## ordered Sn$_{0.25}$Ge$_{0.75}$ [R$\bar{3}$m]
SOGGA results
volume: 25.4 Å³ per atom

## Ag$_2$LaMg [R$\bar{3}$m]
r²SCAN results
volume: 24.0 Å³ per atom

## InAgAt$_4$ [I$\bar{4}$], under biaxial strain of +1.6% in the (001) plane
r²SCAN results
volume: 46.8 Å³ per atom

## Pt$_3$CoMg$_4$Sb$_4$ [P$\bar{4}$3m]
r2SCAN-L results
volume: 20.2 Å³ per atom

## TaNi3 [Pm-3m]
EAM (force field) results
volume: 11.9 Å³ per atom
observed: TaNi3 (Pmmn): volume 12.34 Å³/atom (diffraction)

## Cr$_2$V$_4$N$_3$ [C2]
PBEsol results
volume: 9.9 Å³ per atom

## cubic tungsten(VI) oxide
HISS+SOC results
volume: 13.3 Å³ per atom
observed: WO3 (P21/c): volume 13.24 Å³/atom (diffraction)

## GaNiHf$_2$ [P4/mmm]
r2SCAN+rVV10 results
volume: 16.6 Å³ per atom

## AlRuZr [Cmcm]
MACE-MPA-0 (machine-learned potential) results
volume: 17.3 Å³ per atom

## IrTi [Pnma]
r²SCAN results
volume: 15.1 Å³ per atom
observed: IrTi (P4/mmm): volume 14.74 Å³/atom (diffraction)

## HgNi$_2$Sc$_3$ [P4/mmm]
SevenNet-l3i5 (machine-learned potential) results
volume: 18.0 Å³ per atom

## ordered LiTaSe$_{0.5}$S$_{1.5}$ [P3m1]
PET-OMat-S (machine-learned potential) results
volume: 16.4 Å³ per atom

## WPt4Al3 [P4/mmm]
r²SCAN results
volume: 14.6 Å³ per atom

## CoAs2 [P21/c]
PET-OMat-S (machine-learned potential) results
volume: 15.7 Å³ per atom
observed: volume 15.42 Å³/atom (diffraction)

## PtNiCu6 [P4/mmm]
EAM (force field) results
volume: 11.6 Å³ per atom

## cubic titanium carbide
LDA results
volume: 9.6 Å³ per atom
observed: volume 10.13 Å³/atom (diffraction)